Calculations on B3 beryllium selenide (at 20 GPa) with r²SCAN yield a unit cell dimension a of 4.864 Å, a mass density of 5.078 g/cm^3, a mean nearest-neighbor separation of 2.106 Å, a distance from beryllium to the closest atom in its first coordination shell of 2.106 Å, a first-shell Be bond distance (max.) of 2.106 Å and a relative volume change of -16.33 %. When BeSe (sphalerite, F-43m) at ambient pressure is measured, a = 5.139 Å (298 K) and the density is 4.315 g/cm³.
With GGA-PBEsol, we obtain for the Fe-Pt compound Fe$_{5}$Pt [Cmmm] a unit cell dimension a of 4.065 Å, a unit-cell edge length b of 8.758 Å, a c of 4.064 Å, a mass density of 10.89 g/cm^3 and a mean nearest-neighbor separation of 2.471 Å.
With r²SCAN, we obtain for GaAl$_{4}$N$_{2}$As$_{3}$ [R3m] (biaxial ε$_{∥}$ = -0.75%, (0001) plane) a unit cell dimension a of 3.621 Å, a c of 45.65 Å, a mass density of 4.137 g/cm^3, a mean nearest-neighbor separation of 2.148 Å, a distance from nitrogen to the closest atom in its first coordination shell of 1.875 Å and a first-shell N bond distance (max.) of 2.147 Å.
With r²SCAN, we obtain for the Ni-Cu-In compound Ni$_{2}$CuIn [I4/mmm] a unit cell dimension a of 3.874 Å, a c of 6.879 Å, a mass density of 9.515 g/cm^3, a mean nearest-neighbor separation of 2.590 Å and a minimum Ni–neighbor distance d$_{min}$ of 2.590 Å.
Calculations on SiGe [P6$_{3}$mc] with HSE yield a unit cell dimension a of 3.917 Å, a c of 12.86 Å, a mass density of 3.914 g/cm^3, a mean nearest-neighbor separation of 2.400 Å, a distance from germanium to the closest atom in its first coordination shell of 2.399 Å and a first-shell Ge bond distance (max.) of 2.420 Å.
With r²SCAN, we obtain for In$_{4}$Ga$_{3}$P$_{3}$As$_{4}$ [R3m] (uniaxial strain ε = +3% along [0001]) a unit cell dimension a of 4.098 Å, a c of 73.08 Å, a mass density of 4.973 g/cm^3, a mean nearest-neighbor separation of 2.504 Å, a distance from arsenic to the closest atom in its first coordination shell of 2.485 Å and a first-shell As bond distance (max.) of 2.694 Å.
With r²SCAN, we obtain for FrBrCl [C2/m] (at 2 GPa) a unit cell dimension a of 21.41 Å, a unit-cell edge length b of 4.677 Å, a c of 4.677 Å, a mass density of 4.918 g/cm^3, a mean nearest-neighbor separation of 2.871 Å and a distance from chlorine to the closest atom in its first coordination shell of 2.787 Å.
With HSE, we obtain for the magnesium selenide MgSe$_{2}$ [R$\bar{3}$m] (biaxial ε$_{∥}$ = +3.6%, (0001) plane) a unit cell dimension a of 4.335 Å, a c of 14.51 Å, a mass density of 3.844 g/cm^3, a mean nearest-neighbor separation of 2.511 Å, a distance from selenium to the closest atom in its first coordination shell of 2.372 Å and a first-shell Se bond distance (max.) of 2.372 Å.
With r²SCAN, we obtain for α′-digallium trisulfide [Cc] (at 8 GPa) a unit cell dimension a of 10.62 Å, a unit-cell edge length b of 6.138 Å, a c of 6.803 Å, a mass density of 4.117 g/cm^3 and a relative volume change of -13.51 %. Measurements on Ga2S3 (Cc) at ambient pressure find a density of 3.7 g/cm³. Measurements on Ga2S3 (monoclinic ordered metal-deficient zinc blende, Cc) find a = 11.117 Å (Cc setting, powder XRD, on the paper's own axes).
With r²SCAN, we obtain for Mg3ZnO4 [C2/m] (+1.6% biaxial strain in the (010) plane) a unit cell dimension a of 10.04 Å, a unit-cell edge length b of 2.961 Å, a c of 5.245 Å, a mass density of 4.376 g/cm^3, a mean nearest-neighbor separation of 2.111 Å and a distance from oxygen to the closest atom in its first coordination shell of 2.102 Å.
Calculations on the Ta-Al compound TaAl [I4$_{1}$/amd] with r²SCAN yield a unit cell dimension a of 3.930 Å, a c of 8.624 Å, a mass density of 10.37 g/cm^3 and a mean nearest-neighbor separation of 2.779 Å.
Calculations on the V-Mo-Ni compound V$_{3}$Mo$_{3}$Ni$_{2}$ [R32] with r²SCAN yield a unit cell dimension a of 6.720 Å, a c of 8.258 Å, a mass density of 8.608 g/cm^3 and a mean nearest-neighbor separation of 2.434 Å.
Calculations on CdHgSeTe [R3m] (biaxial ε$_{∥}$ = +1%, (0001) plane) with r²SCAN yield a unit cell dimension a of 4.550 Å, a c of 43.68 Å, a mass density of 6.612 g/cm^3, a mean nearest-neighbor separation of 2.740 Å, a distance from cadmium to the closest atom in its first coordination shell of 2.725 Å and a first-shell Cd bond distance (max.) of 2.851 Å.
Calculations on the Hf-Pt-Au compound HfPt$_{2}$Au [I4/mmm] (biaxial ε$_{∥}$ = +1%, (001) plane) with r²SCAN yield a unit cell dimension a of 4.107 Å, a c of 7.972 Å, a mass density of 18.91 g/cm^3, a mean nearest-neighbor separation of 2.862 Å, a distance from gold to the closest atom in its first coordination shell of 2.862 Å and a first-shell Au bond distance (max.) of 2.904 Å.
Calculations on germanium(IV) selenide [P6$_{3}$mc] (biaxial ε$_{∥}$ = -1.5%, (0001) plane) with r2SCAN+rVV10 yield a unit cell dimension a of 3.543 Å, a c of 12.40 Å, a mass density of 5.680 g/cm^3, a mean nearest-neighbor separation of 2.540 Å, a distance from selenium to the closest atom in its first coordination shell of 2.539 Å and a first-shell Se bond distance (max.) of 2.541 Å. Measurements on unstrained GeSe2 (orthorhombic) find a density of 4.345 g/cm³.
Calculations on the lithium tantalum oxide Li$_{7}$TaO$_{6}$ [R3] with r²SCAN yield a unit cell dimension a of 5.516 Å, a c of 14.57 Å, a mass density of 4.222 g/cm^3, a mean nearest-neighbor separation of 1.916 Å, a distance from oxygen to the closest atom in its first coordination shell of 1.855 Å and a first-shell O bond distance (max.) of 2.071 Å.
With r²SCAN, we obtain for Co5Ge [Amm2] a unit cell dimension a of 4.111 Å, a unit-cell edge length b of 7.507 Å, a c of 4.332 Å, a mass density of 9.124 g/cm^3, a mean nearest-neighbor separation of 2.497 Å and an average distance between Ge and its 12 nearest neighbours of 2.505 Å.
Calculations on the cobalt aluminum silicide CoAlSi [P4/nmm] with r²SCAN yield a unit cell dimension a of 3.792 Å, a c of 5.448 Å, a mass density of 4.833 g/cm^3, a mean nearest-neighbor separation of 2.381 Å and an average distance between Si and its 10 nearest neighbours of 2.556 Å.
With r²SCAN, we obtain for Lu$_{2}$S$_{2}$Se [Immm] a unit cell dimension a of 3.923 Å, a unit-cell edge length b of 5.277 Å, a c of 12.38 Å, a mass density of 6.391 g/cm^3, a mean nearest-neighbor separation of 2.691 Å and an average distance between Se and its 4 nearest neighbours of 2.801 Å.
Calculations on CdHgZn2Te4 [Cm] (+1% uniaxial strain along [100]) with HSE yield a unit cell dimension a of 15.02 Å, a unit-cell edge length b of 4.476 Å, a c of 7.775 Å, a mass density of 6.157 g/cm^3, a mean nearest-neighbor separation of 2.711 Å and a distance from cadmium to the closest atom in its first coordination shell of 2.819 Å.
Calculations on Bi$_{2}$In$_{2}$S$_{5}$O [P1] (biaxial ε$_{∥}$ = -0.75%, (010) plane) with r²SCAN yield a unit cell dimension a of 6.418 Å, a unit-cell edge length b of 6.692 Å, a c of 6.811 Å, a mass density of 5.875 g/cm^3, a mean nearest-neighbor separation of 2.379 Å and a distance from oxygen to the closest atom in its first coordination shell of 2.116 Å.
With HSE, we obtain for HgZn$_{2}$SeTe$_{2}$ [Imm2] a unit cell dimension a of 4.330 Å, a unit-cell edge length b of 4.355 Å, a c of 18.47 Å, a mass density of 6.346 g/cm^3, a mean nearest-neighbor separation of 2.617 Å and an average distance between Hg and its 4 nearest neighbours of 2.745 Å.
Calculations on the V-Pt compound V$_{5}$Pt [Cmmm] with GGA-PBEsol yield a unit cell dimension a of 4.287 Å, a unit-cell edge length b of 12.27 Å, a c of 3.009 Å, a mass density of 9.438 g/cm^3 and a mean nearest-neighbor separation of 2.509 Å.
Calculations on GeSiO4 [I41md] (-1% uniaxial strain along [110]) with r²SCAN yield a unit cell dimension a of 6.065 Å, a c of 5.552 Å, a mass density of 5.358 g/cm^3, a mean nearest-neighbor separation of 1.784 Å, a distance from oxygen to the closest atom in its first coordination shell of 1.760 Å and a first-shell O bond distance (max.) of 1.872 Å.
With GGA-PBEsol, we obtain for barium nickel trioxide [P6$_{3}$mc] (biaxial ε$_{∥}$ = +2%, (0001) plane) a unit cell dimension a of 5.699 Å, a c of 4.775 Å, a mass density of 6.034 g/cm^3, a mean nearest-neighbor separation of 2.060 Å, a distance from oxygen to the closest atom in its first coordination shell of 1.869 Å and a first-shell O bond distance (max.) of 1.873 Å. Measurements on unstrained BaNiO3 (P63mc) find a = 5.631, c = 4.808 Å (diffraction).
With r²SCAN, we obtain for the yttrium molybdenum nitride YMoN$_{3}$ [Cmcm] a unit cell dimension a of 3.434 Å, a unit-cell edge length b of 13.10 Å, a c of 6.018 Å, a mass density of 5.566 g/cm^3 and a mean nearest-neighbor separation of 1.948 Å.
Calculations on the Rh-Cu-In-Sn compound Rh$_{3}$Cu$_{6}$InSn$_{2}$ [C2/m] with r²SCAN yield a unit cell dimension a of 9.496 Å, a unit-cell edge length b of 5.393 Å, a c of 6.663 Å, a mass density of 10.15 g/cm^3, a mean nearest-neighbor separation of 2.689 Å and a cell angle beta (conventional cell) of 91.24 °.
With r2SCAN+rVV10, we obtain for nickel monotelluride [R$\bar{3}$m] a unit cell dimension a of 3.817 Å, a c of 19.96 Å, a mass density of 7.370 g/cm^3 and a mean nearest-neighbor separation of 2.473 Å. Measurements on NiTe (NiAs type, P63/mmc) find a density of 8.5 g/cm³ (X-ray density, X-ray powder diffraction).
With HSE, we obtain for Sc2FeRuIn2 [Amm2] (+1.2% uniaxial strain along [100]) a unit cell dimension a of 4.723 Å, a unit-cell edge length b of 4.668 Å, a c of 9.674 Å, a mass density of 7.420 g/cm^3, a mean nearest-neighbor separation of 2.732 Å and a distance from ruthenium to the closest atom in its first coordination shell of 2.701 Å.
Calculations on Cd$_{2}$MnI$_{5}$Cl [Cm] (uniaxial strain ε = -3% along [100]) with r2SCAN+rVV10 yield a unit cell dimension a of 6.921 Å, a unit-cell edge length b of 12.64 Å, a c of 6.864 Å, a mass density of 5.255 g/cm^3, a mean nearest-neighbor separation of 2.783 Å and a distance from cadmium to the closest atom in its first coordination shell of 2.760 Å.
Calculations on the magnesium bismuth telluride MgBi$_{2}$Te$_{4}$ [R$\bar{3}$m] with r2SCAN+D3(BJ) yield a unit cell dimension a of 4.344 Å, a c of 41.67 Å, a mass density of 6.969 g/cm^3, a mean nearest-neighbor separation of 3.012 Å, a distance from bismuth to the closest atom in its first coordination shell of 3.038 Å and a first-shell Bi bond distance (max.) of 3.277 Å.
Calculations on AlB2-type tungsten diboride [P6/mmm] with r²SCAN yield a unit cell dimension a of 3.001 Å, a c of 3.363 Å, a mass density of 13.00 g/cm^3, a mean nearest-neighbor separation of 1.960 Å and an average distance between W and its 12 nearest neighbours of 2.415 Å. As measured, it has a = 3.02, c = 3.05 Å (diffraction). As measured, WB2 (hexagonal) has a density of 12.75 g/cm³.